Simulation summary

Within DFT-LDA, AsSbS3 [C2/m] is found to have a bulk modulus B of 32 GPa.

Al4CuRu [R-3m] was studied in SevenNet-l3i5 (machine-learned potential), where its bulk modulus B equals 93 GPa.

Within r2SCAN meta-GGA, Al3GaN4 [P-43m] is found to have a bulk modulus B of 206 GPa.

Nb3TiC4 [Pm-3m] was studied in DFT (PBEsol), where its bulk modulus B equals 310 GPa.

Within Stillinger-Weber (force field), ordered Cd0.8Hg0.2Te0.6Se0.4 [Imm2] is found to have a bulk modulus B of 46 GPa.

Within AM05, rock salt PbSe is found to have a bulk modulus B of 50 GPa. As measured, it has a bulk modulus of 54.1 GPa.

ordered PdGe0.5Si0.5 [Pmc21] was studied in PET-OMAD-S (machine-learned potential), where its bulk modulus B equals 147 GPa.

AgCuI2 [P-4m2] was studied in WC, where its bulk modulus B equals 44 GPa.

Cu2Ni2Co [I4/mmm] was studied in MACE-MPA-0 (machine-learned potential), where its bulk modulus B equals 186 GPa.

AgCu2AuSn2 [I4mm] was studied in PET-MAD-S 1.6 (machine-learned potential), where its bulk modulus B equals 84 GPa.

ordered Zn0.5Cd0.5Te [P-4m2] was studied in vdW-DF-cx, where its bulk modulus B equals 50 GPa.

Al4NiIr2Ru [Pmmm] was studied in PET-OMat-S (machine-learned potential), where its bulk modulus B equals 200 GPa.

Within PET-OMAD-S (machine-learned potential), ordered Hf1.5Ti0.5SiC3 [P31m] is found to have a bulk modulus B of 165 GPa.

KRbSn2O3 [R-3m] was studied in DFT (PBEsol), where its bulk modulus B equals 28 GPa.

Within SevenNet-l3i5 (machine-learned potential), Hf8AlGa3 [P422] is found to have a bulk modulus B of 121 GPa.

Bi4LaMg4Na [P2/m] was studied in DFT (PBEsol), where its bulk modulus B equals 36 GPa.